Simulation summary

compound, symmetry, theory, formation energy [eV/atom], expt.
orthorhombic Ni2Sr2GeP, "Pnma, no. 62", r2SCAN+rVV10, -0.70, -
anticotunnite Mg2Si, -, DFT-r2SCAN, -0.12, Mg2Si (Fm-3m): formation enthalpy = -67 kJ/mol